DFT results

trigonal Co2NiSi6 (P-3m1) by optB88-vdW => D(E) averaged from about 0.4 eV below to about 0.4 eV above E_F 0.242 states/eV per atom
YSc2AlN4 (P1) by MACE-MPA-0 (machine-learned potential) => formation enthalpy -1.6 eV/atom
TiSi, (100) film, about 7 Å thick by PBE => E_vac − E_F 3.9 eV
Al3As2Sb (P3m1), (11-20) surface, 6.2 Å film by PBEsol (remark: doubtful: the gap is so narrow that the bands may be crossed or inverted) => theoretical minimum direct band gap 0.093 eV
trigonal C5Si (P3m1), neutral C_i, biaxially strained by +0.75% in the (0001) plane ({111} in cubic notation), cell of 54 atoms by PBEsol => maximum host-atom displacement Δr_max 0.473 Å
fluorite-type CoSi2 (Fm-3m), neutral Si interstitial, 24-atom cell, Co-rich by PBEsol => defect formation enthalpy ΔH_f 2.9 eV
tetragonal LaAgAl3 (I4mm), Sn_Al (5-fold site), 1 in every 27 substituted by PBE (remark: doubtful) => substitutional energy 0.1 eV
orthorhombic TiNbO4 (Cmmm), (100) face, d_slab = 9.9 Å by r2SCAN => E_vac − E_F 4.8 eV
Al2PAs (R3m), (11-20) surface, 3.9 Å film by PBE+D3 => theoretical band gap 2.1 eV
orthorhombic V2SeS (Pmmn) by SevenNet-0 (machine-learned potential) (remark: without LO-TO splitting) => highest optical phonon frequency at Γ 355 cm-1
orthorhombic Sn3GeO8 (Immm), neutral Va_O (site 1 of 3), pure-element reservoirs, 24-atom supercell by LDA (remark: doubtful) => defect formation enthalpy ΔH_f 4.3 eV
cubic Ba2ZrTiO6 (Fm-3m), Rb_Ba, 1 in every 8 substituted by PBE => theoretical widest DOS gap near the Fermi level E_F 2.341 eV, theoretical HOMO-LUMO energy gap ΔE_HL 0.000 eV [measured: undoped Ba2ZrTiO6 (alloy, Pm-3m): band gap = 3.3 eV (diffuse reflectance)]
triclinic Na4Zn2SnGeO8 (P-1) by LDA => volume per atom 11 Å^3/atom
tetragonal TiTaRu2 (P4/mmm), (110) face, d_slab = 8.7 Å by WC (remark: doubtful: it includes the strain energy of another functional's geometry) => surface energy γ 2.6 J m-2
trigonal SnGe4Si (P3m1) by PW91 (remark: doubtful: it includes the strain energy of another functional's geometry) => formation enthalpy 0.1 eV/atom
δ-GaSe (P63mc), sheet, 1 layer by LDA => energy of cleavage 0.1 J m-2